DFT results

PBEsol run on MnAlF5 (Immm), +1.6% biaxial strain in the (100) plane finished: largest local magnetic moment (spin contribution) = 4.313 μ_B, E_strained − E_unstrained = 4.341 meV per atom, direction-averaged in-plane stress σ_ip (positive for tension) = 3.452 GPa; vs observed: unstrained MnAlF5 (phase not stated): ordered moment 4.05 μB (for Mn, 1.2 K)
vdW-DF2 run on VMoSi3Ge (Cm, no. 8), +4.5% biaxial strain in the (100) plane finished: DOS within ~0.2 eV of E_F = 0.446 states/eV per atom, E_strained − E_unstrained = 48.92 meV per atom, direction-averaged in-plane stress σ_ip (positive for tension) = 10.87 GPa
PET-OMat-S (machine-learned potential) run on BaPd2P4 (I4/mmm, no. 139) finished: lowest Γ-point phonon frequency excluding acoustic modes (imaginary reported as negative) = 84.27 cm^-1
PET-OMAD-S (machine-learned potential) run on Hf2O (P-3m1, no. 164) finished: polycrystalline shear modulus in the Voigt-Reuss-Hill approximation = 88.17 GPa, VRH Young's modulus = 224.7 GPa, C11 = 282.4 GPa, C12 = 91.79 GPa, C13 = 118.8 GPa, C33 = 267.2 GPa
PET-OMat-S (machine-learned potential) run on ZnSiAs2 (R3m), at 6 GPa (remark: without LO-TO splitting) finished: highest Γ-point phonon frequency = 451 cm^-1
PBEsol run on Y2AsO2 (I4/mmm, no. 139) finished: compression modulus = 82 GPa
HSEsol run on CuGaSeS (Cc) finished: calculated E_gap = 1.78 eV; vs observed: CuGaSeS (I-42d): band gap 2.08 eV (experimental value quoted from Samanta)
PBEsol run on Fe2RuGa3 (P4/mmm, no. 123) finished: DOS within ~0.2 eV of E_F = 0.986 states/eV per atom, spin polarisation near the Fermi level = -54.69 %, polycrystalline shear modulus in the Voigt-Reuss-Hill approximation = 89.45 GPa, VRH Young's modulus = 232.5 GPa, C11 = 257.8 GPa, C12 = 135.2 GPa
PBEsol run on Y2NiCuC (P4/mmm, no. 123) finished: DOS within ~0.2 eV of E_F = 0.614 states/eV per atom, polycrystalline shear modulus in the Voigt-Reuss-Hill approximation = 53.27 GPa, VRH Young's modulus = 138.0 GPa, C11 = 214.4 GPa, C12 = 40.85 GPa, C13 = 54.02 GPa
PBEsol run on Sr4TiSnO8 (C2/m, no. 12) (remark: doubtful) finished: hole eff. mass (directional harmonic avg.) = 2.009 m0
r2SCAN run on Ag2HgSiSe3Te (Cm), +1.5% biaxial strain in the (001) plane, other dimensions held finished: lowest Γ-point phonon frequency excluding acoustic modes (imaginary reported as negative) = 14.59 cm^-1
TASK run on Ca2Co2BSi (Immm, no. 71) finished: DOS within ~0.2 eV of E_F = 0.427 states/eV per atom
HSE06 run on BeCdSeTe (Pmm2, no. 25), +1.5% biaxial strain in the (100) plane finished: calculated E_gap = 1.59 eV
PBEsol run on B5Bi2As2Sb (R3m, no. 160) finished: electron band mass = 0.31 m0
PBEsol run on CuBiS2 (R-3m, no. 166) finished: lowest Γ-point phonon frequency excluding acoustic modes (imaginary reported as negative) = 51.44 cm^-1, average high-frequency dielectric constant = 9.647, direction-averaged n(0) = 3.106
r2SCAN run on WHf2S2Se4 (C2, no. 5) finished: DOS within ~0.2 eV of E_F = 0.615 states/eV per atom
r²SCAN+D3(BJ) run on KNaNb2O6 (Pm, no. 6), -2.25% biaxial strain in the (001) plane finished: calculated smallest direct gap = 3.256 eV
PBEsol run on NbRuSi (P-6m2), on the lattice of NbRuGe (remark: without LO-TO splitting) finished: highest Γ-point phonon frequency = 335 cm^-1
PBEsol run on Ba2AgAuAsP (Cm, no. 8) (remark: doubtful: it relaxed to a cell whose proportions differ from the given one's by over 8%) finished: cell volume per atom = 25.8 Å³/atom
HISS run on LiSrCuCl3F3 (P1, no. 1) (remark: not the ground state; doubtful: this method may have relaxed the cell to another structure than the given one) finished: largest local magnetic moment (spin contribution) = 1.042 μ_B
HSE06 run on Na2HgSiS4 (I-42m, no. 121), on the lattice of Ag2HgSiS4 finished: calculated E_gap = 2.47 eV
r2SCAN run on SrPtCuZn (R3m), +1.6% uniaxial strain along [1-100] (remark: without LO-TO splitting) finished: highest Γ-point phonon frequency = 222 cm^-1
Stillinger-Weber (force field) run on CdHg3Te4 (Amm2), +3.6% shear strain between [001] and [100] finished: E_strained − E_unstrained = 2.589 meV per atom, shear stress component = 0.676 GPa
HSE06+D3(BJ) run on CaThI4Br2 (C2, no. 5) finished: compression modulus = 17 GPa